DFT (r2SCAN) predicts that Fe2CoSi (space group R-3m, no. 166) has a maximum magnetic moment on an individual atom of 2.90 μB, a magnetic polarization J of 1.50 T, an absolute spin polarisation at the Fermi level of 39 % and a min(E_non-FM) − E_FM of 131.1 meV per magnetic atom. Experimentally, Fe2CoSi (F-43m) has a saturation moment per atom of 1.22 μB (polycrystal, 5 K, SQUID magnetometry at 5 T). DFT (r2SCAN) predicts that Rb4VP2H2 (space group I4/mmm, no. 139) (remark: the magnetic order is undecided) has a maximum magnetic moment on an individual atom of 1.14 μB, a magnetic polarization J of 0.04 T, an absolute spin polarisation at the Fermi level of 100 % and a min(E_non-FM) − E_FM of 0.1 meV per magnetic atom. r2SCAN+U gives NaNiCoF6 (space group Cm, no. 8) a maximum magnetic moment on an individual atom of 3.13 μB, a magnetic polarization J of 0.21 T and a min(E_non-FM) − E_FM of -103 meV per magnetic atom. r2SCAN+U gives K2Ni2(SeO3)3 (space group R3m, no. 160) a maximum magnetic moment on an individual atom of 1.71 μB, a magnetic polarization J of 0.00 T and a min(E_non-FM) − E_FM of -6 meV per magnetic atom. r2SCAN+U predicts that AlCrSbO6 (space group P42nm, no. 102) has a maximum magnetic moment on an individual atom of 1.76 μB, a magnetic polarization J of 0.00 T and a min(E_non-FM) − E_FM of -2 meV per magnetic atom. DFT (r2SCAN) predicts that HfMn6Be6 (space group C2/m, no. 12) has a maximum magnetic moment on an individual atom of 2.86 μB, a magnetic polarization J of 0.00 T and an absolute spin polarisation at the Fermi level of 0.0 %. r2SCAN+U gives manganese(III) fluoride (space group Pnma, no. 62) a maximum magnetic moment on an individual atom of 3.30 μB, a magnetic polarization J of 0.89 T and a min(E_non-FM) − E_FM of 4 meV per magnetic atom. Experimentally, MnF3 (monoclinic, C2/c) has an ordered moment of 4 μB (for Mn, 4.2 K). r2SCAN+U gives LaMn6O12 (space group R-3, no. 148) a maximum magnetic moment on an individual atom of 3.36 μB, a magnetic polarization J of 1.23 T and a min(E_non-FM) − E_FM of 14.1 meV per magnetic atom. DFT (r2SCAN) gives CuNi3O4 (space group C2/m, no. 12) a maximum magnetic moment on an individual atom of 1.57 μB, a magnetic polarization J of 0.00 T and a min(E_non-FM) − E_FM of -78.8 meV per magnetic atom. DFT (r2SCAN) gives CoFe2V3O8 (space group R-3m, no. 166) a maximum magnetic moment on an individual atom of 3.48 μB, a magnetic polarization J of 0.00 T and a min(E_non-FM) − E_FM of -192 meV per magnetic atom. DFT (r2SCAN) predicts that orthorhombic perovskite NaVF3 has a maximum magnetic moment on an individual atom of 2.25 μB, a magnetic polarization J of 0.00 T and a min(E_non-FM) − E_FM of -6 meV per magnetic atom. r2SCAN+U predicts that FeF3 (space group Amm2) has a maximum magnetic moment on an individual atom of 4.09 μB. As measured, FeF3 (Fd-3m) has an ordered moment of 3.32 μB (for Fe, by neutron scattering).